## orthorhombic Hf$_{2}$TiGeO$_{8}$ (Pmmm)
PBE results
cell volume per atom: 11.5 A^3/atom

## HfTiO4 (I-4m2), (100) surface, 5.9 Å film
PET-OMat-S (machine-learned potential) results
specific surface energy: 0.76 J m-2

## tetragonal CaWO$_{4}$ (001), 11.5 Å thick film
PBE results
specific surface energy: 0.41 J m-2

## orthorhombic NbSnS$_{2}$Se$_{2}$ (Pmm2)
PBE+D3(BJ) results
electronic DOS in a window of about ±0.4 eV centered on the Fermi energy: 0.332 states/eV per atom

## rocksalt ScN (001), 6.8 Å thick film
WC results
specific surface energy: 1.36 J m-2

## orthorhombic TiIrO$_{4}$ (Cmmm), N$_{O}$ (next to 2 Ir and 1 Ti), 12.5% N substitution
r2SCAN results
a: 6.457 Å
cell length b: 6.541 Å
cell parameter along the c axis: 3.039 Å
average bond length at the dopant site (3 nearest neighbors): 1.971 Å
relative change in mean atomic volume: 0.915 %

## tetragonal GeSc$_{2}$Te$_{4}$ (100) (I$\bar{4}$m2), 5.9 Å thick film
PBE results
E$_{vac}$ − E$_{CBM}$: 4.20 eV

## rock-salt AgCl (Fm-3m), (001) surface, 5.4 Å film
PBEsol results
E$_{vac}$ − E$_{CBM}$: 4.45 eV
measured: AgCl (Fm-3m): electron affinity 3 eV

## MnCo2Si, (110) film, about 8 Å thick
PBEsol results
electronic DOS in a window of about ±0.2 eV centered on the Fermi energy: 0.704 states/eV per atom
spin polarization P close to the Fermi level: 18.01 %
largest local magnetic moment (spin contribution): 3.247 μB

## orthorhombic In$_{3}$GaP$_{2}$Sb$_{2}$ (Fmm2)
PBE results
remark: doubtful: it includes the strain energy of another functional's geometry
mixing enthalpy with respect to P$\bar{4}$m2 Ga$_{2}$PSb and P$\bar{4}$m2 In$_{2}$PSb: 6.068 meV atom⁻¹

## α-quartz SiO$_{2}$ (0001) (P3$_{2}$21), 5.5 Å thick film
PBEsol results
E$_{vac}$ − E$_{VBM}$: 8.25 eV
measured: SiO2 (amorphous): ionisation energy 9.4 eV

## RbAu (Pm-3m)
PET-MAD-S 1.6 (machine-learned potential) results
cell volume per atom: 33.7 A^3/atom
measured: volume 34.64 Å³/atom (diffraction)

## trigonal Si$_{3}$Ge$_{2}$Sn (P3m1), Bi$_{Ge}$ (next to 4 Si), at a (0001) biaxial strain of +1% (ordered structure's axes), site fraction 1/8
PBEsol results
a: 4.066 Å
cell parameter along the c axis: 9.930 Å
average bond length at the dopant site (4 nearest neighbors): 2.680 Å
relative change in mean atomic volume: 1.217 %

## rhombohedral MgCdSn$_{2}$O$_{6}$ (R3), Cd$_{Sn}^{×}$ (site 2 of 2), 40-atom simulation cell, with respect to the elemental phases
PBE+D3 results
remark: doubtful: it includes the strain energy of another functional's geometry
formation enthalpy: 4.74 eV

## tetragonal Ge (001) (P4$_{3}$2$_{1}$2), 7.1 Å thick hydrogen-passivated film
PBE results
E$_{vac}$ − E$_{CBM}$: 3.75 eV

## trigonal Al$_{4}$Se$_{3}$S (P3m1)
HSE03 results
theoretical largest gap near E$_{F}$: 1.742 eV
theoretical HOMO-LUMO gap: 1.742 eV